| formula | space group | case | functional | result | expt. |
|---|---|---|---|---|---|
| A15 GaNb3 | Pm-3n | +1.5% uniaxial deformation along [001] | PBE | calculated band gap 0.00 eV | unstrained GaNb3 (Pm-3n): band gap = 0 eV (a metal, no gap) |
| orthorhombic GaNiLi2F7 | Ima2 | - | PBE+U | magnetic moment 0.00 μB/atom | - |